* I-gold monobromide, -1% (110) biaxial strain: HSE06@PBE computed E_g (direct) 2.313 eV
* Ga8P7As (Cm): HSE06@PBE computed E_g (direct) 1.554 eV
* Mg4OSe3 (R3m): HSE06 hybrid DFT computed E_g (direct) 2.333 eV
* GeSi3O8 (C2/m): r2SCAN+D3(BJ) computed E_g (direct) 4.325 eV
* Ag2FCl (P4/mmm): HSE06 hybrid DFT computed E_g (direct) 4.229 eV
* indium(I) bromide (Cmcm), at a pressure of 1.5 GPa: HSE06@PBE computed E_g (direct) 1.620 eV; vs observed: InBr (Cmcm) at ambient pressure: smallest direct gap = 2.33 eV (2 K, polarised reflection)
* Zn3CdS2SeTe (Cm), +1.5% biaxial strain in the (001) plane, other dimensions held: HSE06@PBE computed E_g (direct) 1.213 eV
* Zr2HfO6 (Immm), at a pressure of 4.5 GPa: HSE06@PBE computed E_g (direct) 5.633 eV
* niobium pentafluoride (I4/m), lattice fixed to that of BiF5: HSE06@PBE computed E_g (direct) 7.122 eV
* SnWO5 (Pmn21): GGA-PBEsol computed E_g (direct) 1.193 eV
* Ga2B2N3As (Pmm2), lattice fixed to that of Al2B2N3As: PBE0 computed E_g (direct) 2.631 eV
* ScInAl2N4 (I-4), +1% biaxial strain in the (001) plane: PW91 computed E_g (direct) 2.638 eV
* gallium niobate (Cmmm), +0.5% (001) biaxial strain: HSE06@PBE computed E_g (direct) 3.461 eV
* lithium indium sulfide (Pmmm): GGA-PBE computed E_g (direct) 0.423 eV; vs observed: LiInS2 (Pna21): band gap = 3.56 eV (298 K)
* TiGeSi2O8 (P3m1), at a pressure of 20 GPa: GW (G0W0@PBE) computed E_g (direct) 6.957 eV
* ZnCdS2 (R3m): r2SCAN meta-GGA computed E_g (direct) 1.879 eV
* w-boron nitride (P63mc), uniaxial strain ∥ [0001]: +2%: vdW-DF-cx computed E_g (direct) 7.928 eV; vs observed: BN (hexagonal layered, P63/mmc): smallest direct gap = 6.36 eV (film, 300 K, photocurrent excitation spectroscopy)
* wurtzite aluminum arsenide (P63mc): r2SCAN0 computed E_g (direct) 3.487 eV; vs observed: AlAs (zincblende, F-43m): smallest direct gap = 3.02 eV (300 K, earlier measurement quoted from literature)
* SrPbHfTiO6 (Pmm2), -2.4% uniaxial strain along [100]: B3LYP computed E_g (direct) 4.717 eV
* β-Zr2N2S: GGA-PBE computed E_g (direct) 1.635 eV
* sodium hexachlorotitanate (Fm-3m): GW (G0W0@PBE) computed E_g (direct) 4.484 eV
* Ge2SSe (P21/m): rev-vdW-DF2 computed E_g (direct) 1.059 eV; vs observed: Ge2SSe (alloy, Pnma): smallest direct gap = 1.38 eV (polarised absorption and photoreflectance)
* TiLa2CaO6 (R-3): HSE06 hybrid DFT computed E_g (direct) 4.939 eV
* rutile titania: GW (G0W0@PBE) computed E_g (direct) 3.151 eV; vs observed: smallest direct gap = 3.2 eV (rutile)